Computed values

We ran DFT-PBE on the (010) Fe3Co surface in Cmmm, orthorhombic (8.1 Å film) and found that its avg. NN distance rNN is 2.427 Å, its film thickness (nucleus to nucleus) is 6.081 Å and its shortest interatomic distance is 2.373 Å. When VPt2Se6 in C2/m, monoclinic is calculated with PBE+D3(BJ), the V/N is 20.0 Å³/atom. We ran DFT-PBE on the (100) surface of LaBiAl2O6 in I-42m (10.7 Å film) and found that its avg. NN distance rNN is 1.986 Å, its film thickness (nucleus to nucleus) is 10.11 Å and its shortest interatomic distance is 1.824 Å. We ran DFT-r2SCAN on the (110) TiMoN surface in I41md, tetragonal (4.4 Å film) and found that its D(E) averaged from about 0.2 eV below to about 0.2 eV above EF is 0.885 states/eV per atom. When WMoTeSSe2 in Pm, monoclinic is calculated with DFT (LDA) (remark: doubtful: it includes the strain energy of another functional's geometry), the E_f is -0.61 eV/atom. When a (11-20) film of AlBN2 (about 7 Å thick) is calculated with HSE06@PBE, the E_vac − E_CBM is 2.17 eV. When the (11-20) Al2NP surface in R3m, rhombohedral (8.6 Å film) is calculated with rSCAN (remark: doubtful: it includes the strain energy of another functional's geometry), the surface energy σ is 0.51 J/m². We ran revPBE on the point defect V(Zr)^{0} in ZrSiS in P4/nmm, tetragonal (24-atom cell, from the pure elements) (remark: doubtful: it includes the strain energy of another functional's geometry) and found that its ΔEf is 4.17 eV. When a sheet of Hf3SnSe8 in P-3m1, trigonal (2 layers) is calculated with r2SCAN+rVV10, the cleavage energy Ecl is 0.30 J/m². Experimentally, AlN (F-43m) has a smallest direct gap of 5.93 eV (film, spectroscopic ellipsometry). We ran DFT-r2SCAN on the (110) surface of AlN in Fm-3m (22.9 Å film) and found that its theoretical minimum vertical band gap is 1.627 eV. When the point defect N(C)^{0} in Ti3NbCN3 in R3m, rhombohedral (32-atom cell) is calculated with DFT-PBE, the average outward displacement of the defect's nearest neighbors is 0.025 Å and the maximum displacement of a host atom from its unrelaxed position is 0.046 Å. We ran rev-vdW-DF2 on the point defect P(N) (site 3 of 4) in Hf8N5 in P-4m2, tetragonal (1 in 10) and found that its D(E) averaged from about 0.4 eV below to about 0.4 eV above EF is 0.464 states/eV per atom.